{"formula": "trigonal ordered GaTe0.25Se0.75", "sg": "P3m1, no. 156", "case": "(0001) in-plane biaxial strain of +0.8%", "xc": "r2SCAN+rVV10", "calculated energy gap [eV]": 0.68}
{"formula": "Ta4Al3C6", "sg": "P63/mmc", "xc": "MACE-MPA-0 (machine-learned potential)", "elastic tensor component C44 [GPa]": 146.6, "Hill-averaged Poisson ratio": 0.270, "polycrystalline P-wave velocity [km s⁻¹]": 6.829, "isotropic aggregate VS [km s⁻¹]": 3.832, "ΘD (elastic) [K]": 566.9}
{"formula": "CsCu4Se3", "sg": "P4/mmm", "xc": "r²SCAN", "E_form [eV/atom]": -0.47}
{"formula": "D0a TaNi3", "case": "uniaxial [001] strain of -3.6%, laterally clamped", "xc": "PET-OMat-S (machine-learned potential)", "strain energy [meV/atom]": 18.82, "axial stress under uniaxial loading (tensile positive) [GPa]": -14.29}
{"formula": "hexagonal Li2Zn", "sg": "P6/mmm, no. 191", "xc": "GGA-PBE", "volume per atom [Å³ per atom]": 15.3}
{"formula": "Pd3P2S8", "sg": "P-3m1", "case": "-3% uniaxial strain along [1-100]", "measured": "unstrained Pd3P2S8 (P-3m1): volume = 22.54 Å³/atom (diffraction)", "xc": "rev-vdW-DF2", "volume per atom [Å³ per atom]": 22.5}
{"formula": "CuBiAsCl", "sg": "R3m", "xc": "MACE-MPA-0+D3(BJ) (machine-learned potential)", "min. optical phonon freq. at Γ (imag. as negative) [cm-1]": 17.91}
{"formula": "Sn3Sb2", "sg": "Pn-3m", "case": "-1% biaxial strain in the (001) plane", "xc": "GGA-PBE", "strain energy [meV/atom]": 0.260, "direction-averaged in-plane stress σip (positive for tension) [GPa]": -0.144}